Calculated properties

crystal, symmetry, case, theory, result, experiment
YZnAl intermetallic, "P6_3/mmc, hexagonal", lattice parameters set to YZnSn values, TM, electronic density of states near the Fermi level (within about 0.4 eV) 0.657 states/eV per atom, -
tantalum silver aluminum germanide TaAg2Al2Ge, "I4/mmm, tetragonal", lattice parameters set to TaNi2Al2Ge values, HISS+SOC, electronic density of states near the Fermi level (within about 0.4 eV) 0.342 states/eV per atom, -
Au8Zn3, C2/m, -, HSE06, electronic density of states near the Fermi level (within about 0.4 eV) 0.222 states/eV per atom, -
Sc2Pd4ZnIn, C2, -, PBEsol, electronic density of states near the Fermi level (within about 0.4 eV) 0.551 states/eV per atom; total energy with respect to the R-3m-ordered phase -1.838 meV per atom, -
strontium copper oxide SrCu2O3, "Pmmn, orthorhombic", -, LDA, electronic density of states near the Fermi level (within about 0.4 eV) 0.304 states/eV per atom, -
Ti3NbMn4 intermetallic, "Fmmm, orthorhombic", -, r2SCAN, electronic density of states near the Fermi level (within about 0.4 eV) 1.071 states/eV per atom, -
Fe8Co3Pt2Ni3, Amm2, +1.6% biaxial strain in the (100) plane, PBEsol, electronic density of states near the Fermi level (within about 0.4 eV) 1.018 states/eV per atom; spin polarisation in the vicinity of the Fermi level -40.35 %; largest atomic spin magnetic moment 2.702 Bohr magnetons; E_strained − E_unstrained 6.483 meV per atom; average in-plane stress (tensile positive) 5.502 GPa, -
manganese boride MnB2, "P6/mmm, hexagonal", -, optB88-vdW, electronic density of states near the Fermi level (within about 0.4 eV) 0.282 states/eV per atom; largest atomic spin magnetic moment 2.275 Bohr magnetons, "ordered moment 2.6 μB (powder, for Mn, neutron diffraction)"
Ta3Nb4Ir6, R-3m, on the lattice of Ta3Nb4Co6, PBEsol, electronic density of states near the Fermi level (within about 0.4 eV) 0.702 states/eV per atom, -
CrAu2Ni, I-4m2, -, r2SCAN, electronic density of states near the Fermi level (within about 0.4 eV) 0.869 states/eV per atom; largest atomic spin magnetic moment 3.669 Bohr magnetons, -
tin mercury zinc sulfide SnHg2Zn3S6, "C2, monoclinic", -, LDA, electronic density of states near the Fermi level (within about 0.4 eV) 0.138 states/eV per atom, -
Pd5Ag2Cu2Sn3, Imm2, -, WC, electronic density of states near the Fermi level (within about 0.4 eV) 0.385 states/eV per atom, -
La6CuAuAl6Si4, "P-62m, hexagonal", -, TM, electronic density of states near the Fermi level (within about 0.4 eV) 0.464 states/eV per atom, -
Nb3Mo2Ru intermetallic, "Cmmm, orthorhombic", -1.5% biaxial strain parallel to (001), PBEsol, electronic density of states near the Fermi level (within about 0.4 eV) 0.573 states/eV per atom; E_strained − E_unstrained 11.69 meV per atom; average in-plane stress (tensile positive) -7.377 GPa, -
TaRu6Al5 intermetallic, "Cmmm, orthorhombic", -, HSE06, electronic density of states near the Fermi level (within about 0.4 eV) 0.457 states/eV per atom, -
niobium iridium silicide NbIrSi, "Pnma, orthorhombic", lattice parameters set to ZrIrSi values, optB88-vdW, electronic density of states near the Fermi level (within about 0.4 eV) 0.490 states/eV per atom, -